First-principles data

Crystal  Space group  System  measured  Functional  Remark  Result
monoclinic Br$_2$CaH$_4$S$_2$  C2/m  -  -  r²SCAN  -  calculated minimum direct band gap 4.345 eV
BAl3Sb4  R3m  at 0.5 GPa  -  HSE06  doubtful  calculated minimum direct band gap 0.214 eV
SrCa3O4  Pm-3m  -  -  HSE06  -  calculated minimum direct band gap 5.021 eV
trigonal In$_2$N$_3$Sc  P3m1  biaxial ε$_∥$ = -2%, (0001) plane  -  PBEsol  -  calculated minimum direct band gap 0.760 eV
Sn3S4Se2  P3m1  -  -  evGW0@PBEsol  -  calculated minimum direct band gap 2.056 eV
Sc6GaN7  R-3  -  -  evGW0@r2SCAN  -  calculated minimum direct band gap 2.584 eV
orthorhombic ditantalum pentoxide  Cmmm  biaxial ε$_∥$ = +1.2%, (100) plane  unstrained Ta2O5 (Amm2): band gap = 4.0 eV (powder, diffuse reflectance)  vdW-DF-cx  -  calculated minimum direct band gap 2.643 eV
skippenite (Bi2Se2Te)  R-3m  +1.5% biaxial strain in the (0001) plane  unstrained Bi2Se2Te (alloy, R-3m): band gap = 0.25 eV (ARPES at 10-80 K)  HSE06+D3(BJ)  -  calculated minimum direct band gap 0.989 eV; strain energy 3.385 meV per atom; mean biaxial stress (tension positive) 1.233 GPa
orthorhombic Al$_2$S$_2$Se  Imm2  -  -  HISS  -  calculated minimum direct band gap 2.492 eV
Mg2SeTe  P3m1  -  -  HSE06  -  calculated minimum direct band gap 2.627 eV
monoclinic ordered BaTe$_{0.6}$S$_{0.2}$Se$_{0.2}$  Cm  under +5.4% shear between [001] and [010]  -  HSE06  -  calculated minimum direct band gap 2.652 eV; strain energy 9.440 meV per atom; shear stress component 1.406 GPa
Mg3Zn2O5  C2/m  -  -  LDA  -  calculated minimum direct band gap 2.903 eV
tetragonal Cd$_3$Se$_4$Sn  I$\bar{4}$2m  -  -  mBEEF  -  calculated minimum direct band gap 1.920 eV
trigonal CLaN$_2$O$_2$Sc  P3m1  in the LaYCN$_2$O$_2$ lattice  -  DD-r2SCANH  -  calculated minimum direct band gap 5.204 eV
CdO2  Pa-3  on the lattice of MgO2  -  LDA  -  calculated minimum direct band gap 1.913 eV
orthorhombic ordered Si$_{0.5}$Ge$_{0.5}$O$_2$  Pnc2  -  -  HSE06  -  calculated minimum direct band gap 5.504 eV